Calculations on Ta3VN4O4 (Cm) with PET-OMat-S (machine-learned potential) yield a volume of 13 Å^3/atom.
Calculations on As1 Ga2 In2 P2 Sb1 (Pm) (Pm order with 46% unlike pairs) with PET-MAD-S 1.6 (machine-learned potential) yield a configurational energy relative to the ordered Pm structure containing 62% unlike pairs of 20.68 meV atom⁻¹.
Calculations on Al1 Fe3 H1 (Pm-3m) (-2.4% uniaxial strain along [110]) with DFT-PBEsol yield a density ρ of 6.817 g cm⁻³, an average distance from each atom to its closest neighbor of 1.948 angstrom, a d_min(Al–first shell) of 2.508 angstrom, a first-shell Al bond distance (max.) of 2.576 angstrom and a mean strain normal to the load axis of 0.811 %.
With PBE+D3(BJ), we obtain for Mo1 S2 Se2 W1 (R3m) a cell length a of 3.218 angstrom, a lattice parameter c of 37.14 angstrom, a density ρ of 7.505 g cm⁻³ and an average distance from each atom to its closest neighbor of 2.448 angstrom.
Calculations on Ba1 Bi1 Na1 O6 Zr1 (P4_2/mmc) with DFT-PBE yield a density ρ of 6.194 g cm⁻³, an average distance from each atom to its closest neighbor of 2.268 angstrom, a cell length a of 5.949 angstrom and a lattice parameter c of 8.433 angstrom.
Calculations on Cd1 S1 Se1 Zn1 (P3m1) with DFT-HSE06 yield a calculated E_gap of 1.7 eV. As measured, Cd0.5Zn0.5S0.5Se0.5 (wurtzite, P63mc) has a band gap of 2.43 eV (film, 300 K, optical transmission).
With DFT-PBEsol, we obtain for Ga3SbN4 (Cm) (remark: doubtful: the gap is so narrow that the bands may be inverted) a hole effective mass (harmonic mean over directions) of 0.867 m0.
Calculations on Al3 As1 Sb2 (I-4m2) with DFT-PBEsol yield a volume of 27 Å^3/atom.
With r2SCAN+rVV10, we obtain for inverse perovskite Ca3SnO (remark: doubtful: the gap is so narrow that the bands may be crossed or inverted) a calculated E_gap of 0.1 eV.
With DFT (LDA), we obtain for cubic SrTiO3 an average high-frequency dielectric constant of 6.368. When it is measured, the electronic permittivity is 6.1 (refractive index squared).
With DFT-PBEsol, we obtain for ordered Ge0.5Si0.5O2 (C222_1) (+3% biaxial strain in the (001) plane) a calculated lowest direct bandgap of 4.279 eV.
Calculations on Hf1 O4 Si1 (P2) with HSE06@PBE yield a calculated E_gap of 6.3 eV. As measured, Hf1 O4 Si1 (amorphous) has a band gap of 6.0 eV.
Calculations on O4 Rh1 Sr2 (I4/mmm) (at 5 GPa) with DFT-PBEsol yield a cell length a of 3.831 angstrom, a lattice parameter c of 12.40 angstrom, a density ρ of 6.240 g cm⁻³, an average distance from each atom to its closest neighbor of 2.077 angstrom, a d_min(Sr–first shell) of 2.373 angstrom and a first-shell Sr bond distance (max.) of 2.718 angstrom. Measurements on O4 Rh1 Sr2 (K2NiF4 type, I4/mmm) at ambient pressure find a = 3.85, c = 12.9 Å (sample not phase-pure, X-ray diffraction).
With DFT-PBE, we obtain for Pb1 S2 Zn1 (R3m) a hole effective mass (harmonic mean over directions) of 0.562 m0.
Calculations on Ba2 Ga1 O6 P1 (Pmm2) with DFT-PBE yield a formation energy of -2.3 eV/atom.
With DFT-PBEsol, we obtain for Br2 Cl1 Tl3 (P-6m2) (+2.4% biaxial strain in the (0001) plane) an effective mass of electrons of 0.29 m0.
Calculations on La1 Lu1 O3 (P3m1) (on the lattice of YLuO3) with DFT-PBE yield a calculated E_gap of 4.1 eV. When unstrained La1 Lu1 O3 (perovskite, Pnma) is measured, the optical gap is 5.6 eV.
With DFT-r2SCAN, we obtain for MoReS4 (P-6m2) (remark: doubtful: it includes the strain energy of another functional's geometry) a formation energy of -0.6 eV/atom.
Calculations on Ge5SiN8 (F-43m) with PBE0@PBE yield a calculated E_gap of 3.9 eV.
With HSE06@PBE, we obtain for Ga2Al5As7 (C2) (C2 order with 43% unlike pairs) a calculated lowest direct bandgap of 2.249 eV.
With DFT-PBE, we obtain for Cu3Au-type PtNi3 a magnetic moment of 0.6 μ_B/atom. When it is measured, the saturation moment per atom is 0.38 μB (Cu3Au type (L1_2), ordered, annealed, ordered; extrapolated to 0 K).
Calculations on B2 Ru1 (Pmmn) with AM05 yield a D(E) averaged from about 0.2 eV below to about 0.2 eV above E_F of 0.216 states/eV per atom.
Calculations on hexagonal Na3P (P63/mmc) with PET-OMat-S (machine-learned potential) yield a G_VRH of 14.33 GPa, a polycrystalline Young's modulus (Hill) of 35.85 GPa, an elastic stiffness coefficient c11 of 47.26 GPa, an elastic stiffness coefficient c12 of 18.94 GPa, an elastic stiffness coefficient c13 of 6.62 GPa and an elastic stiffness coefficient c33 of 56.64 GPa.
Calculations on C7 Ge3 Si2 (Cm) with PET-MAD-S 1.6 (machine-learned potential) yield a volume of 11 Å^3/atom.
Calculations on Nb2 O8 Ta1 V1 (Cmm2) with DFT-PBEsol (remark: not the ground state) yield a volume of 11 Å^3/atom.
With rVV10, we obtain for WMo3Se2Te6 (P3m1) (+1.2% biaxial strain in the (0001) plane) a ΔE vs. the undeformed cell of 3.436 meV atom⁻¹ and a direction-averaged in-plane stress σ_ip (positive for tension) of 1.748 GPa.
With PET-MAD-S 1.6 (machine-learned potential), we obtain for RhPt (R-3m) (-1.6% biaxial strain in the (0001) plane) a ΔE vs. the undeformed cell of 10.14 meV atom⁻¹ and a direction-averaged in-plane stress σ_ip (positive for tension) of -7.225 GPa.
With DFT-PBEsol, we obtain for Al2 B1 Ga1 N4 (Pmm2) a cell length a of 2.952 angstrom, a lattice parameter b of 2.958 angstrom, a lattice parameter c of 8.635 angstrom, a density ρ of 4.196 g cm⁻³ and an average distance from each atom to its closest neighbor of 1.804 angstrom.
With MACE-MPA-0+D3(BJ) (machine-learned potential), we obtain for Janus SnSSe (P3m1) (at 2 GPa) a volume of 23 Å^3/atom.
Calculations on O6 Sn1 Sr2 Zr1 (I4/m) (+2% biaxial strain in the (110) plane, other dimensions held) with DFT-PBE yield a ΔE vs. the undeformed cell of 11.66 meV atom⁻¹ and a direction-averaged in-plane stress σ_ip (positive for tension) of 6.271 GPa.
With SevenNet-0 (machine-learned potential), we obtain for Br4 Cd3 F2 (I4/mmm) an elastic stiffness coefficient c44 of 2.67 GPa.
With PBE+D4, we obtain for Cd1 Mg1 O4 Zn2 (Amm2) a volume of 14 Å^3/atom.